DFT results

Crystal	Space group	System	Method	Remark	Result	experimental value
CsRbBr$_{2}$F$_{2}$	I4mm	at 4 GPa	B3LYP+SOC	-	calculated minimum direct band gap 3.889 eV	-
In$_{3}$Ir$_{2}$Ag	P4/mmm	-	LDA	-	lowest optical phonon frequency at Γ (imaginary shown as negative) 46.71 1/cm	-
AgCuTl$_{2}$S$_{4}$	I$\bar{4}$2m	+1.2% biaxial strain in the (001) plane	r²SCAN	-	relative change in the (001) interplanar spacing -1.859 %	-
hexagonal gallium(III) sulfide	-	+2% biaxial strain in the (11-20) plane, other dimensions held	PBEsol	-	maximum first-shell Ga–neighbour separation r$_{max}$ 2.348 Å	-
Zr$_{3}$Ti$_{3}$CoSe$_{2}$	P$\bar{6}$2m	-	r²SCAN	-	formation enthalpy -0.81 eV atom⁻¹	-
Ba3HfZr2O9	P-3m1	-	GW (G₀W₀@r²SCAN)	-	calculated minimum direct band gap 5.170 eV	-
ZrReS$_{4}$	Cm	-	rVV10	-	formation enthalpy -1.04 eV atom⁻¹	-
InTaO$_{4}$ (indium tantalate)	Cmmm	+3% shear strain between [010] and [100]	BLYP	-	strain energy 0.983 meV per atom; τ$_{shear}$ 0.798 GPa	-
magnesite (magnesium carbonate)	R$\bar{3}$c	-0.75% biaxial strain in the (0001) plane	PBEsol	-	cell volume per atom 9.2 Å³/atom	unstrained MgCO3 (R-3c): volume 9.32 Å³/atom (diffraction)
CsNaZn$_{2}$Sb$_{2}$	P$\bar{3}$m1	-	vdW-DF3-opt2	-	formation enthalpy -0.38 eV atom⁻¹	-
Al5P3As2	C2	-	GFN1-xTB (tight binding)	without LO-TO splitting	highest-frequency Γ mode without LO–TO splitting 406 1/cm	-
white tin (tin)	-	-3.6% uniaxial strain along [100]	optB86b-vdW	-	electronic density of states near the Fermi level (within about 0.2 eV) 0.487 states/eV per atom; mean Fermi velocity ⟨v$_{F}$⟩ 12.64 10⁵ m/s; intraband plasma frequency ω$_{p}$ (isotropic average) 9.265 eV; directionally averaged resistivity–mean free path product 8.023 10⁻¹⁶ Ω m²; applied uniaxial stress (σ > 0 for tension) -0.304 GPa	-
PdO$_{2}$ (palladium dioxide)	Pa$\bar{3}$	-	PBEsol	-	cell volume per atom 10.9 Å³/atom	-
ZrPb	Cmcm	-	PBEsol	doubtful	mean Fermi velocity ⟨v$_{F}$⟩ 3.258 10⁵ m/s	-
Li$_{2}$InGaSe$_{4}$	I$\bar{4}$	-	HSE06	-	lowest optical phonon frequency at Γ (imaginary shown as negative) 71.10 1/cm	-
YZn$_{2}$Ge	P4/mmm	+2.4% biaxial strain in the (001) plane, other dimensions held	SCAN+rVV10	-	electronic density of states near the Fermi level (within about 0.2 eV) 0.278 states/eV per atom; mean Fermi velocity ⟨v$_{F}$⟩ 9.542 10⁵ m/s; strain energy 11.94 meV per atom; mean biaxial stress (tension positive) 4.808 GPa	-
Nb$_{4}$W	R$\bar{3}$m	-	HSE06	-	electronic density of states near the Fermi level (within about 0.2 eV) 0.905 states/eV per atom	-
NiAuTe	F$\bar{4}$3m	-	MGGAC	-	electronic density of states near the Fermi level (within about 0.2 eV) 0.510 states/eV per atom; mean Fermi velocity ⟨v$_{F}$⟩ 6.132 10⁵ m/s	-
BaRuCuGe$_{2}$	I$\bar{4}$m2	-	HSE06	-	calculated bandgap energy 0.00 eV	-
Mo$_{2}$Ru$_{3}$Ag$_{2}$Rh	Amm2	on the lattice of Mo2Ru3Ir2Rh	r²SCAN	-	electronic density of states near the Fermi level (within about 0.2 eV) 0.662 states/eV per atom	-
La$_{2}$NiCuC	P4/mmm	-	r²SCAN	-	theoretical density 6.658 g/cc; mean nearest-neighbour distance 2.434 Å; unit-cell edge length a 5.331 Å; lattice parameter c 3.617 Å; average nearest-neighbor distance at the 22-coordinate Cu site 3.706 Å	-
Ga$_{3}$AlBP$_{5}$	R3m	-	r²SCAN+SOC	doubtful: it includes the strain energy of another functional's geometry	formation enthalpy -0.39 eV atom⁻¹	-
CsRbTe	P4$_{2}$/mmc	-	LDA	-	compression modulus 18 GPa	-
NbNiAs	P$\bar{6}$2m	-	MACE-MPA-0 (machine-learned potential)	-	arithmetic mean of the Voigt and Reuss shear moduli 64.43 GPa; Hill-averaged Young's modulus 175.0 GPa; C$_{11}$ 284.6 GPa; C$_{12}$ 162.7 GPa; C$_{13}$ 176.3 GPa; C$_{33}$ 250.9 GPa	-
CsRb$_{2}$KS$_{2}$	P$\bar{4}$m2	+1.2% uniaxial strain along [100]	PBEsol+D3(BJ)	-	calculated bandgap energy 2.19 eV	-
Ba5SrS2Se4	C2/m	-	HSE06	-	lowest optical phonon frequency at Γ (imaginary shown as negative) 60.06 1/cm	-
TiSi (titanium monosilicide)	P4/mmm	-	rev-vdW-DF2	without LO-TO splitting	highest-frequency Γ mode without LO–TO splitting 356 1/cm	-
CuZn$_{2}$Ge	P6$_{3}$/mmc	-	r²SCAN+rVV10	doubtful: it includes the strain energy of another functional's geometry	formation enthalpy 0.15 eV atom⁻¹	-
stannite Cu2CdGeSe4	I-42m	-	HSE06	-	calculated minimum direct band gap 0.874 eV	band gap 1.29 eV (300 K)
hcp Co	P63/mmc	+3% shear strain between [1-100] and [0001]	PBEsol	-	calculated bandgap energy 0.00 eV	unstrained Co (P63/mmc): band gap 0 eV (a metal, no gap)
RbLi2SbBr6	No. 148	-	vdW-DF-cx	-	calculated minimum direct band gap 3.083 eV	-
brownmillerite-type dicalcium aluminate	-	-	MACE-MPA-0 (machine-learned potential)	-	formation enthalpy -3.18 eV atom⁻¹	Ca2Al2O5 (amorphous): formation enthalpy -695 kcal/mol (298 K, glass)